First-principles data

Au2 Cu1 In3 Sn6 (P3m1) | DFT-PBEsol | volume 24.4 Å³ per atom
Si3 Sn1 (P3m1), uniaxial strain ∥ [11̄00]: +3.6%, transverse dimensions constant | DFT (LDA) | energy relative to the unstrained cell 13.15 meV/atom | uniaxial stress, positive in tension 5.112 GPa
Hf3 O8 Zr1 (Amm2), under uniaxial strain of -2% in the [001] direction | DFT-r2SCAN | energy relative to the unstrained cell 4.807 meV/atom | uniaxial stress, positive in tension -6.754 GPa
dinickel germanide (P6₃/mmc), +1% (0001) biaxial strain | PET-MAD-S 1.6 (machine-learned potential) | volume 11.6 Å³ per atom
tantalum digermanide (P6₂22) | DFT-PBE | density of states within about 0.2 eV of the Fermi level 0.365 states/eV per atom
BaTiO3 (Amm2), at 3 GPa | DFT-PBE | lattice constant a 3.978 Å | lattice constant b 5.733 Å | lattice constant c 5.764 Å | density 5.891 g/cm³ | mean distance to the nearest neighbour 2.074 Å | shortest distance from O to its first shell of neighbours 1.863 Å; vs experiment: BaTiO3 (Amm2): a = 3.99, b = 5.669, c = 5.682 Å (diffraction, on the paper's own axes); BaTiO3 (P4mm) at ambient pressure: density 6.02 g/cm³ (300 K)
GaAlNP (P3m1), +1.6% biaxial strain in the (0001) plane | SevenNet-l3i5 (machine-learned potential) | lowest optical phonon at the zone centre (negative if imaginary) 57.53 cm⁻¹
B7 In1 N7 P1 (Imm2) | MACE-MPA-0 (machine-learned potential) (remark: doubtful: it includes the strain energy of another functional's geometry) | formation energy 0.02 eV per atom
Mo3 Nb1 S7 Se1 (P3m1), -1% (0001) biaxial strain | PBE+D3(BJ) | density of states within about 0.4 eV of the Fermi level 0.189 states/eV per atom
SrCaTi2O6 (Cmcm), +1% biaxial strain in the (001) plane | rigid-ion Morse (force field) | energy relative to the unstrained cell 1.893 meV/atom | mean in-plane stress, positive in tension 2.575 GPa
Se4 V1 Zr1, atomically thin sheet, +3.6% in-plane biaxial strain | DFT (LDA) | magnetic moment 0.18 μB per atom
Bi1 P3 Se2 Te4 (Imm2), under 6 GPa | DFT-r2SCAN | volume 23.3 Å³ per atom
BP (R-3m) | PET-OMat-S+D3(BJ) (machine-learned potential) | formation energy -0.37 eV per atom; vs experiment: BP (cubic, F-43m): formation enthalpy -0.5985 eV/atom (298 K)
Hf2Ti2VN5 (I4/mmm), +2% biaxial strain in the (001) plane | DFT (LDA) | density of states within about 0.2 eV of the Fermi level 0.517 states/eV per atom
Mg2 S1 Se6 Si1, atomically thin sheet, +1.5% in-plane biaxial strain | DFT-PBE (remark: doubtful: the cells may differ in a second way, such as a distortion that only some of them made, so their differences needn't come from the stated change) | ionization energy 6.04 eV
LiYTe2 (R3m) | PET-OMat-S (machine-learned potential) | bulk modulus 19 GPa